Computed values

BaTaO3 in Pm-3m
functional: PBEsol
lattice constant a: 4.068 Å
ρ_calc: 9.037 g/cc
⟨d_NN⟩: 2.202 Å
average bond length from Ta to its 6 closest atoms: 2.034 Å

PtCo2Si6(0 0 1) slab in Immm, film thickness 5.8 Å
functional: PBE
remark: doubtful
electronic density of states near the Fermi level (within about 0.2 eV): 0.427 states/eV per atom

MgPb(1 1 0) slab in P4/mmm, film thickness 15.7 Å
functional: PBEsol
remark: doubtful: it includes the strain energy of another functional's geometry
E_surf: 0.54 J/m²

C49 hafnium digermanide(0 0 1) slab, film thickness 9.3 Å
functional: r2SCAN
electronic density of states near the Fermi level (within about 0.2 eV): 0.339 states/eV per atom

RuIr(11-20) slab in P-6m2, film thickness 6.8 Å
functional: PBEsol
electronic density of states near the Fermi level (within about 0.2 eV): 1.442 states/eV per atom

ZnTe in F-43m, (110) surface, 6.6 Å film
functional: PBEsol
remark: doubtful: it includes the strain energy of another functional's geometry
E_surf: 0.35 J/m²
experiment: surface energy 0.56 J/m² ((110) face, fracture energy, fracture experiments)

Ta3NbC4 in Pm-3m
functional: PBEsol
electronic density of states near the Fermi level (within about 0.4 eV): 0.317 states/eV per atom
excess enthalpy over a mechanical mixture of Fm-3m TaC and Fm-3m NbC: -2.524 meV atom⁻¹

octalithium plumbate in R-3
functional: PBEsol
lattice constant a: 5.535 Å
cell parameter along the c axis: 15.64 Å
experiment: a = 5.543, c = 15.63 Å (diffraction)

BiSbTe3 in R3m
functional: PBE+D3(BJ)
mean atomic volume: 32.6 A^3/atom

CsAgCl2 in P4/mmm
functional: PBEsol
ρ_calc: 4.155 g/cc
⟨d_NN⟩: 3.128 Å
average bond length from Cs to its 6 closest atoms: 3.146 Å
average bond length from Ag to its 6 closest atoms: 3.146 Å

ZrTiN in Pmn21, (100) surface, 4.7 Å film
functional: LDA
electronic density of states near the Fermi level (within about 0.2 eV): 1.001 states/eV per atom

AuInO2 in R-3m, neutral oxygen vacancy, supercell of 28 atoms
functional: r2SCAN
average outward breathing displacement of the defect's nearest neighbours: -0.267 Å
maximum host-atom displacement: 0.906 Å

silver bifluoride in R-3m, substitutional oxygen on the fluorine site, 1 of 16 replaced
functional: PBE
M_tot per cell: 1 μB
maximum local spin moment: 0.174 μB

MgZnSSe(11-20) slab in P3m1, film thickness 10.1 Å
functional: HSE06@PBE
ionisation energy: 6.74 eV

lithium nitride hydride in C2/c, substitutional carbon on the nitrogen site, 1 of 4 replaced
functional: r²SCAN+D3(BJ)
remark: doubtful: it includes the strain energy of another functional's geometry
ΔE_sub: 3.99 eV

naquite (iron monosilicide)
functional: LDA
computed gap between the highest occupied and lowest unoccupied levels: 0.137 eV